First-principles data

wurtzite gallium arsenide
functional: GGA-PBEsol
volume per atom: 22.7 Å3/atom
measured: GaAs (F-43m): volume 22.59 Å³/atom (diffraction)